At the r2SCAN+rVV10 level, VTlNa2O4 [#121] shows a net magnetic moment μ of 0.00 μ_B/atom.
At the diffusion Monte Carlo on cohesion (with LDA's fixed nodes, against r2SCAN) level, phospham [#1] shows a diffusion Monte Carlo correction to the cohesive energy of -0.06 eV per atom.
At the r2SCAN level, BaLaMgSbO6 [P21/m] shows a formation energy of -2.85 eV per atom.
According to r2SCAN, CaB2C6 [#191] has a formation energy ΔEcp relative to the most competing phases of 34 meV atom⁻¹ and a DOS at the Fermi level of 0.038 per eV per atom.
According to r2SCAN+rVV10, thorium disulfide [#164] has a net magnetic moment μ of 0.00 μ_B/atom.
At the r2SCAN+D4 level, C3O3N3Cl3 [C2/c] shows a formation energy of -0.31 eV per atom.
According to HSE06, cesium hexafluorozirconate [#225] has a computed smallest direct gap of 9.28 eV, a density of 3.74 g/cm^3 and a formation energy ΔEcp relative to the most competing phases of 23 meV atom⁻¹.
According to r2SCAN+rVV10, SnCdNa2Se4 [#7] has a net magnetic moment μ of 0.00 μ_B/atom.
According to r2SCAN, Tl2PdRa5 [#69] has a largest local moment of 0.18 Bohr magnetons, a magnetization of 0.03 T, a spin polarization ratio at the Fermi energy (absolute value) of 59 % and a lowest energy among non-FM spin configurations, referenced to FM of 40 meV per magnetic atom.
At the HSE06 level, NaK3O2 [#72] shows a computed energy band gap of 3.14 eV.
At the r2SCAN level, Co2FeTiP2 [#122] shows a density of 6.03 g/cm^3, a formation energy ΔEcp relative to the most competing phases of 177 meV atom⁻¹, an energy of cohesion of 4.87 eV per atom and a DOS at the Fermi level of 0.24 per eV per atom.
At the r2SCAN level, LaMoN3 [R3c] shows a density of 7.00 g/cm^3, a formation energy ΔEcp relative to the most competing phases of -7 meV atom⁻¹ and an energy of cohesion of 5.88 eV per atom.
At the PBE level, BeCdSi2P4 [I-4] shows a net magnetic moment μ of 0.00 μ_B/atom.
At the r2SCAN level, TiLi3Cl6 [#12] shows a formation energy of -1.99 eV per atom.
At the r2SCAN level, Y4Ni4Si7 [Cmcm] shows a volume of 16.5 Å³/atom.
According to r2SCAN, BaPt4Au [Cmmm] has a density of 15.42 g/cm^3, a formation energy ΔEcp relative to the most competing phases of 37 meV atom⁻¹, an energy of cohesion of 5.22 eV per atom and a DOS at the Fermi level of 0.54 per eV per atom.
According to r2SCAN+rVV10, VLiF3 [#70] has a largest local moment of 2.20 Bohr magnetons, a magnetization of 0.00 T and a lowest energy among non-FM spin configurations, referenced to FM of -100 meV per magnetic atom.
According to r2SCAN, FeCuK2F6 [#225] has a density of 3.77 g/cm^3, a formation energy ΔEcp relative to the most competing phases of 53 meV atom⁻¹ and a DOS at the Fermi level of 0.61 per eV per atom.
At the r2SCAN+rVV10 level, BeNiUTe [#11] shows a volume of 19.3 Å³/atom.
According to vdW-DF-cx, Sm(OH)F2·H2O [Amm2] (remark: 4f moments left out) has a net magnetic moment μ of 0.00 μ_B/atom.
According to HSE06, Be2HBO3F2 [#1] has a volume of 8.0 Å³/atom.
At the r2SCAN level, CrB-type CoY shows a formation energy of -0.10 eV per atom.
At the HSE06+D3 level, Au3HgAsO4 [#1] shows a net magnetic moment μ of 0.00 μ_B/atom.
According to r2SCAN+rVV10, rubidium tetrafluoroaluminate [#63] has a volume of 14.6 Å³/atom. Experiment gives RbAlF4 (P4/mbm) a volume of 13.84 Å³/atom (diffraction).
According to r2SCAN, Cr2BaH6 [#65] has a largest local moment of 2.53 Bohr magnetons, a magnetization of 0.00 T and a lowest energy among non-FM spin configurations, referenced to FM of -167 meV per magnetic atom.
According to r2SCANh, CuAgF4 [#14] has a computed smallest direct gap of 1.19 eV and a density of 5.57 g/cm^3.
According to r2SCAN+rVV10, TiLiF4 [#109] has a largest local moment of 0.69 Bohr magnetons, a magnetization of 0.18 T and a lowest energy among non-FM spin configurations, referenced to FM of 4 meV per magnetic atom.
At the PBE level, Gd6S11 [C2] shows a formation energy of -1.79 eV per atom.
According to r2SCAN, Be4CoTi [#65] has a density of 4.03 g/cm^3, an energy of cohesion of 4.31 eV per atom and a DOS at the Fermi level of 0.49 per eV per atom.
According to r2SCANh, ZnBeGe2N4 [Pmm2] has a net magnetic moment μ of 0.00 μ_B/atom.
According to r2SCAN, Pd2Ir13Zr2Hf3 [#123] has a formation energy of -0.82 eV per atom.
According to r2SCAN, AuLu3C [#221] has a G-modulus of 58 GPa and a Young's modulus of elasticity of 145 GPa.